Calculated properties

DFT (PBEsol) gives Ga3NPAs in #44 (remark: doubtful: the result may have an error that comes from the set-up or the analysis) a mean distance from the Ga site to its first shell of neighbours of 2.235 Å. PET-MAD-S 1.6 (machine-learned potential) predicts that zirconium tantalum tungsten carbide (ZrTaWC3) in #164 (P-3m1 atomic arrangement with 33% mixed pairs) has a volume of 11.4 Å³/atom. r2SCAN meta-GGA predicts that Cs2NaAgF6 in Fm-3m has a density of states within about 0.2 eV of the Fermi level of 0.952 states/eV per atom. DFT (PBEsol) predicts that rubidium iron chloride (RbFeCl3) in #194 (under biaxial strain of +1% in the (0001) plane) has a net moment of 0.80 μB/atom. PET-MAD-S 1.6 (machine-learned potential) gives RbAgI2 in P-3m1 (at 1 GPa) a volume of 35.6 Å³/atom. DFT (PBEsol) predicts that tantalum nickel hydride (TaNiH) in #38 has an energy of formation of -0.10 eV/atom. PET-OMat-S (machine-learned potential) predicts that vanadium niobium silicide (VNbSi2) in #166 has an elastic constant C44 of 95.31 GPa, a Poisson's ratio (Hill average) of 0.355, a longitudinal speed of sound in a polycrystal of 6.439 km/s, a transverse speed of sound in a polycrystal of 3.049 km/s and an elastic Debye temperature of 406.5 K. PET-OMAD-S+D3(BJ) (machine-learned potential) predicts that In3GaSe3S in #156 (under biaxial strain of -1.2% in the (0001) plane) has a volume of 25.2 Å³/atom. DFT (PBE) gives HgZnSeTe in #160 (-1% strain applied along the [11-20] axis) a lowest optical phonon at the zone centre (negative if imaginary) of 29.54 cm⁻¹. SevenNet-0 (machine-learned potential) predicts that HfZrGe2O8 in I-4 (-1% biaxial strain in the (001) plane) has a volume of 10.6 Å³/atom. DFT (PBEsol) predicts that copper tantalum niobium oxide (Cu2TaNbO6) in #148 has a mean electron mass of 0.55 m_e. DFT (PBE) gives magnesium zinc oxide (MgZn2O3) in #156 (under 12 GPa pressure) a mean electron mass of 0.23 m_e. HSE06@PBE predicts that In2SeS in P-6m2 (P-6m2 order with 0% unlike pairs) has a calculated band gap of 1.12 eV. DFT (PBEsol) predicts that YSi2TaO8 in #119 (sheared by +3% between the [001] and [110] axes) (remark: without LO-TO splitting) has a top optical phonon of 1050 cm-1. PBE+D3(BJ) predicts that ScAsSe2Te in #160 (in the unit cell of ScSbSe2Te) has a mean distance to the nearest neighbour of 2.764 Å and a mean distance from the As site to its 6 nearest neighbours of 2.798 Å. DFT (PBE) predicts that ZrNbCN in #99 (under biaxial strain of -1.5% in the (001) plane) has a lattice constant a of 3.172 Å, a lattice constant c of 18.29 Å, a density of 7.586 g/cm³, a mean distance to the nearest neighbour of 2.238 Å, a shortest distance from N to its first shell of neighbours of 2.243 Å and a longest distance from N to its first shell of neighbours of 2.358 Å. DFT (PBEsol) gives a sheet of InSe (remark: without LO-TO splitting) a top optical phonon of 226 cm-1. r2SCAN meta-GGA predicts that cubic aluminum antimonide (under biaxial strain of +1.5% in the (111) plane) has a volume of 30.0 Å³/atom. In experiments on unstrained AlSb (F-43m), the volume is 28.86 Å³/atom (diffraction). MACE-MPA-0 (machine-learned potential) predicts that ruthenium iridium oxide (Ru3IrO8) in #12 (under biaxial strain of -0.75% in the (001) plane) has an energy relative to the unstrained cell of 0.921 meV/atom and a mean in-plane stress, positive in tension of -1.781 GPa. SevenNet-l3i5 (machine-learned potential) predicts that HfSi3C4 in #156 has a volume of 11.9 Å³/atom. DFT (PBEsol) gives cadmium zinc sulfide (CdZnS2) in #186 a lattice constant a of 3.938 Å, a lattice constant c of 13.06 Å, a density of 4.580 g/cm³, a mean distance to the nearest neighbour of 2.373 Å, a shortest distance from S to its first shell of neighbours of 2.314 Å and a longest distance from S to its first shell of neighbours of 2.512 Å. DFT (PBEsol) gives wurtzite zinc oxide in #186 (under 8 GPa pressure) a lattice constant a of 3.185 Å, a lattice constant c of 5.140 Å, a density of 5.985 g/cm³, a mean distance to the nearest neighbour of 1.941 Å, a shortest distance from Zn to its first shell of neighbours of 1.941 Å and a longest distance from Zn to its first shell of neighbours of 1.948 Å. Experimentally, ZnO (wurtzite, P63mc) at ambient pressure has a = 3.249, c = 5.207 Å (300 K). Experimentally, ZnO (zincite, P63mc) at ambient pressure has a density of 5.6 g/cm³. DFT-LDA predicts that a nanosheet of Sn3Se5S has a mean electron mass of 0.32 m_e. r2SCAN meta-GGA gives GaAlP2 in Cm (Cm order with 50% unlike pairs) a volume of 20.4 Å³/atom. DFT (PBEsol) predicts that Pb4S3Se in I4/mmm has an energy of formation of -0.55 eV/atom. DFT (PBE) predicts that wurtzite ZnSe in P63mc (+1.5% biaxial strain in the (0001) plane, other dimensions held) has a calculated band gap of 1.14 eV. As measured, unstrained ZnSe (wurtzite, P63mc) has a band gap of 2.8 eV. PBE+U predicts that sodium zinc vanadium fluoride (Na2ZnVF7) in #74 has a calculated gap between filled and empty bands at the mesh's k-points, which can be wider than the band gap (0 if under 0.1 eV) of 2.48 eV. DFT (PBE) predicts that cesium hafnium tungsten chloride (Cs2HfWCl6) in #164 has a density of 4.801 g/cm³, a mean distance to the nearest neighbour of 2.764 Å, a lattice constant a of 7.929 Å, a lattice constant c of 5.342 Å and a mean distance from the Hf site to its 8 nearest neighbours of 2.624 Å. DFT (PBE) gives hcp Ir in P63/mmc a volume of 14.6 Å³/atom. In experiments on Ir (Fm-3m), the volume is 14.15 Å³/atom (diffraction). DFT (PBEsol) gives rock-salt barium selenide a shear modulus (Hill average) of 22.80 GPa, a Young's modulus (Hill average) of 57.55 GPa, an elastic constant C11 of 93.41 GPa, an elastic constant C12 of 13.75 GPa and an elastic constant C44 of 15.41 GPa. r2SCAN meta-GGA predicts that gallium aluminum nitride (Ga3AlN4) in #12 (in the unit cell of Sc3AlN4) has a hole mass (harmonic mean over directions) of 0.817 m_e. DFT (PBEsol) predicts that the Fe-Sn compound Fe3Sn in #194 (spin-unpolarized) (remark: doubtful) has an energy relative to the ferromagnetic start of 410.2 meV per Fe atom.